r²SCAN predicts that RaPtO3 (P63mc) has an atomic volume of 16.4 A^3/atom.
r²SCAN gives orthorhombic AlIr2Sc6 (Immm, No. 71) an atomic volume of 20.9 A^3/atom.
r2SCAN+U gives triclinic Cr7Fe3O16 (P1, No. 1) an atomic volume of 9.9 A^3/atom.
r2SCAN+U+rVV10 predicts that hexagonal VCsCl3 (P63/mmc, No. 194) has an atomic volume of 26.8 A^3/atom. When it is measured, the volume is 27.28 Å³/atom (diffraction).
r2SCAN+rVV10 gives RbLiPtTe2 (P21/m) an atomic volume of 29.6 A^3/atom.
r2SCAN+rVV10 gives monoclinic FeCl3 (C2/c, No. 15) an atomic volume of 24.8 A^3/atom. When FeCl3 (R-3) is measured, the volume is 23.04 Å³/atom (diffraction).
HSE06+D3 gives WIBr2 (Amm2) an atomic volume of 29.5 A^3/atom.
r2SCAN+U+rVV10 predicts that Rb2CoPdCl6 (P4/mmm) has an atomic volume of 23.9 A^3/atom.
PBEsol predicts that trigonal ZnPb2F6 (P31c, No. 159) has an atomic volume of 14.1 A^3/atom.
r²SCAN gives tetragonal Ag2BaTe2 (I4/mmm, No. 139) an atomic volume of 29.6 A^3/atom.
PBE predicts that rutile VO2 has an atomic volume of 9.9 A^3/atom. When VO2 (P42/mnm) is measured, the volume is 9.77 Å³/atom (diffraction).
r²SCAN predicts that rhombohedral MnMgF6 (R-3, No. 148) has an atomic volume of 11.7 A^3/atom.
r²SCAN gives hexagonal RhBaO3 (P63/mmc, No. 194) an atomic volume of 14.3 A^3/atom.
optB86b-vdW predicts that tetragonal ThNBr (P4/nmm, No. 129) has an atomic volume of 21.1 A^3/atom.
PBE gives trigonal Na2RbI3 (P-3m1, No. 164) an atomic volume of 40.1 A^3/atom.
HSEsol gives orthorhombic BeCa2N2 (Ibam, No. 72) an atomic volume of 11.9 A^3/atom.
r²SCAN gives rhombohedral Hf9B2C8 (R-3m, No. 166) an atomic volume of 12.1 A^3/atom.
r²SCAN gives rhombohedral Mo6ThAs2S6 (R-3, No. 148) an atomic volume of 18.8 A^3/atom.
r2SCAN+U gives tetragonal Pa2CoCeO8 (I4/mmm, No. 139) an atomic volume of 12.6 A^3/atom.
vdW-DF3-opt2 predicts that HoAu4 (I4/m) has an atomic volume of 18.8 A^3/atom. As measured, it has a volume of 18.48 Å³/atom (diffraction).
r²SCAN gives tetragonal Ni4Co4Fe4Y (I4/mmm, No. 139) an atomic volume of 12.3 A^3/atom.
r²SCAN gives Zn3PtS4 (Pm-3m) an atomic volume of 16.0 A^3/atom.
r2SCANh predicts that PbSnSe2 (Pmn21) has an atomic volume of 29.1 A^3/atom.
r2SCAN0 predicts that tetragonal CsBF4 (I41/amd, No. 141) has an atomic volume of 16.9 A^3/atom. Experimentally, CsBF4 (Pnma) has a volume of 18.12 Å³/atom (diffraction).